DFT results

1. Ba2LaTaO6 [C2/m], +1% biaxial strain in the (001) plane: PET-OMAD-S (machine-learned potential) volume 16.3 Å³ per atom
2. Ga$_5$BAs$_6$ [P3m1]: GFN1-xTB (tight binding) volume 22.2 Å³ per atom
3. Fe-Ni compound Fe$_7$Ni [C2/m], ε_[100] = +1.6%, uniaxial: DFT (PBE) volume 11.8 Å³ per atom
4. Na4GeO3 [Cc]: MACE-MPA-0 (machine-learned potential) volume 16.0 Å³ per atom
5. Ag [Im-3m]: r2SCAN+D3(BJ) volume 17.0 Å³ per atom [expt.: Ag (Fm-3m): volume = 17.06 Å³/atom (diffraction)]
6. iron cobalt boride FeCoB$_2$ [P2$_1$/m], ε$_{biax}$ = -1.2% in the (010) plane: DFT (PBEsol) volume 7.6 Å³ per atom
7. In$_2$Ga$_2$SSe$_3$ [P3m1], P = 1 GPa: r2SCAN+D3(BJ) volume 25.3 Å³ per atom
8. moissanite-6H (SiC): GFN1-xTB (tight binding) volume 11.3 Å³ per atom [expt.: volume = 10.36 Å³/atom (6-layer polytype, diffraction)]